First-principles data

According to r²SCAN+rVV10, Lu$_{2}$PSe (space group I4$_{1}$/amd) has a net spin moment of 0.00 Bohr magnetons per atom.
According to r²SCAN+rVV10, MgS$_{2}$Sb$_{2}$Se$_{2}$ (space group P6$_{3}$mc) has a min ω$_{opt}$(Γ) of 16 cm-1, an ω$_{max}$(Γ) with LO–TO splitting of 324 cm-1 and a mean wavenumber of the polar vibrational modes of 82 cm-1.
At the r²SCAN+rVV10 level, Al$_{3}$CaF$_{12}$NO (space group R3m) shows a volume of 14.7 Å³/atom.
At the the Boltzmann equation for a metal (on r²SCAN's electron-phonon coupling, with PBEsol's spin-orbit correction) level, AsCsIn$_{2}$Sb (space group Pmmn) (spin-orbit: if heavy) shows a phonon-limited electrical resistivity at 300 K (r2SCAN, including any spin-orbit correction) of 48.51 μΩ·cm, a phonon-limited resistivity along the most conductive direction at 300 K of 23.32 μΩ·cm, an electrical resistivity anisotropy ratio (max/min) of 168.29, a conduction-electron mean free path at 300 K calculated with r2SCAN plus any correction for spin-orbit interaction of 8.6 nm, a Drude relaxation time at 300 K (r2SCAN, with any spin-orbit correction) of 8.2 fs and a line resistivity at 8 nm linewidth and 300 K (square cross-section, r2SCAN with any spin-orbit coupling correction) of 38.5 μΩ·cm.
At the the Bethe-Salpeter equation (on r²SCAN's bands) level, Al$_{2}$Ca$_{3}$GaGe$_{3}$KO$_{14}$ (space group P1) shows a BSE binding energy of the lowest singlet exciton of 0.723 eV, a lowest bright exciton oscillator strength for optimally polarised light of 0.5 per nm³, a total oscillator strength of the lowest bright exciton of 0.17 per nm³, an energy of the first non-dark singlet exciton relative to the lowest singlet of 0.000 meV and a first bright exciton energy above S$_{1}$ of 0.000 meV.
According to HSEsol, C$_{4}$Na$_{2}$Pd (space group C2/m) has a calculated E$_{g}$ of 2.48 eV.
According to r2SCAN meta-GGA, BaSr3Zn4Sn19 (space group R3m) has a volume of 30.6 Å³/atom.
At the r²SCAN+rVV10 level, NaCl-type zirconium monoarsenide shows a volume of 20.2 Å³/atom. As measured, ZrAs (P63/mmc) has a volume of 20.16 Å³/atom (diffraction).
At the r2SCAN meta-GGA level, Al$_{4}$CuSc (space group I4/mmm) shows a formation energy per atom of -0.39 eV/atom.
According to HSE06 hybrid DFT, CrO$_{4}$W (space group P-42$_{1}$m) has a net spin moment of 0.00 Bohr magnetons per atom.
At the r2SCAN meta-GGA level, Al$_{2}$OTi$_{3}$ (space group P4$_{1}$32) shows a formation energy per atom of -1.28 eV/atom.
At the r2SCAN meta-GGA level, YWO3N (space group P41) shows a volume of 12.6 Å³/atom.
According to DD-RSH-CAM with spin-orbit coupling, cubic yttrium oxyfluoride (space group F-43m) has a calculated E$_{g}$ of 9.36 eV. Experimentally, YOF (R-3m) has a band gap of 7.2 eV (powder).
At the r2SCAN meta-GGA level, MoTa (space group Pm-3m) shows a bulk modulus K of 242 GPa.
According to Boltzmann equation in the hybrid HSE06, Pd$_{3}$Rb$_{2}$Te$_{4}$ (space group Fmmm) (temperature: 300) has a HSE06-BTE ⟨κ$_{l}$⟩ at 300 K of 0.44 W/mK, a LTC in the most thermally resistive direction at 300 K from the phonon Boltzmann equation at the HSE06 level of 0.18 W/mK, a lattice thermal conductivity anisotropy ratio κ$_{max}$/κ$_{min}$ at 300 K (BTE, HSE06) of 3.33, a HSE06-BTE average phonon linewidth normalized by frequency at 300 K of 4.20 % and a HSE06 BTE fraction of phonon thermal conductivity arising from intermode tunneling at 300 K of 15.00 %.
At the r²SCAN+DMFT on the frontier bands at 600 K, paramagnetic level, titanium(III) oxide (Ti$_{2}$O$_{3}$) (space group Pbcn) (bands: r2scan, kelvin: 600) shows a long-time local moment m$_{z}$ (frontier-band DMFT, PM phase) of 1 μB.
According to r2SCAN meta-GGA, Cs2Ni2W3O12 (space group P213) has a ρ of 5.97 g/cc, an energy above the convex hull of competing phases of 24 meV per atom and an E$_{coh}$ of 5.73 eV/atom.
According to r2SCAN meta-GGA, bixbyite-type thallium(III) oxide (spin polarisation off) has a ρ of 10.18 g/cc, an E$_{coh}$ of 3.32 eV/atom and a N(E$_{F}$) of 0.048 per eV per atom. Measurements on Tl2O3 (Ia-3) find a density of 10.2 g/cm³ and a cohesive energy of 3.12 eV per atom (heats of formation).
At the r2SCAN meta-GGA level, CoMg$_{2}$O$_{6}$Rh (space group R3) shows a bulk modulus K of 207 GPa.
At the r²SCAN with the gap of HSE06, with independent particles level, BaGeMg$_{3}$N$_{4}$ (space group Cm) shows an imaginary refractive index k of the film at 193 nm of 1.21 and a 193 nm refractive index (RI) of the film of 2.36.
According to anisotropic Eliashberg theory in PBEsol, Ca$_{4}$N$_{8}$NbTa$_{3}$ (space group R-3m) has a critical temperature within the anisotropic Migdal–Eliashberg formalism of 12.2 K.
At the r²SCAN+rVV10 level, ordered Mg$_{0.5}$Zn$_{0.5}$In (space group P4/mmm) shows a current spin polarisation (positive for majority spin) of 0.00 %, a root mean square Fermi velocity of 15.56 10⁵ m/s, an ω$_{p}$,min over all directions of 9.57 eV, a ρλ product of 7.8 10⁻¹⁶ Ω m², a ρ$_{0λ}$ along the optimal transport axis of 7.5 10⁻¹⁶ Ω m² and a worst-axis ρλ product of 8.5 10⁻¹⁶ Ω m².
At the Boltzmann equation in r²SCAN+rVV10 level, HgIn$_{2}$Te$_{4}$ (space group P-42c) (temperature: 300) shows a κ$_{l}$,avg (300 K, phonon BTE, r2SCAN) of 1.38 W/mK, a worst-direction phonon thermal conductivity k$_{ph}$ at 300 K (Boltzmann transport, r2SCAN) of 1.31 W/mK, a κ$_{L}$ anisotropy (max/min) at 300 K from the r²SCAN phonon BTE of 1.08, a mean ratio of phonon line width to phonon frequency at 300 K (DFT-BTE, r2SCAN) of 1.62 % and a coherence fraction κ$_{C}$/(κ$_{P}$ + κ$_{C}$) at 300 K from r2SCAN BTE calculations of 5.83 %.
At the r2SCAN meta-GGA level, AgGeSbSe$_{3}$ (space group Cc) shows a ρ of 5.62 g/cc and an E$_{coh}$ of 3.02 eV/atom.